First-principles data

orthorhombic Si2GeO6 (space group C222) (+1% biaxial strain in the (001) plane) was studied in HSE06@PBE, where its computed bandgap equals 6.70 eV. marcasite-type FeSe2 (space group Pnnm) (+1% biaxial strain in the (010) plane) was studied in SevenNet-l3i5 (machine-learned potential), where its wavenumber of the lowest-lying optical phonon at the Brillouin zone centre (negative if imaginary) equals 122.6 1/cm. Within SevenNet-l3i5 (machine-learned potential), rhombohedral Sc2CaHfO6 (space group R3) is found to have a G_VRH of 67.85 GPa, a Young's modulus (Voigt–Reuss–Hill average) of 176.8 GPa, a C11 of 270.5 GPa, a C12 of 130.8 GPa, a C13 of 90.92 GPa and a C33 of 205.6 GPa. LiGaS2 (space group R3m) was studied in PET-OMat-S (machine-learned potential), where its E_form equals -0.92 eV atom⁻¹. trigonal Ho2O2S (space group P-3m1) was studied in MACE-MPA-0 (machine-learned potential) (remark: without LO-TO splitting), where its ω_max(Γ) equals 438 1/cm. hexagonal ordered W0.5Mo0.5S2 (space group P-6m2) was studied in GW (G0W0@LDA), where its computed bandgap equals 1.20 eV. As measured, W0.5Mo0.5S2 (alloy, P63/mmc) has a band gap of 1.4 eV (photoluminescence at ambient conditions). Within PBE+D3, trigonal Au2CuIn3Sn6 (space group P3m1) (-0.8% biaxial strain in the (0001) plane) is found to have a density of states within about 0.4 eV of the Fermi energy of 0.446 states/eV per atom. Within SevenNet-l3i5 (machine-learned potential), GaB3As2Sb2 (space group P3m1) (-1.6% uniaxial strain along [0001]) is found to have a V/N of 17.8 Å3/atom.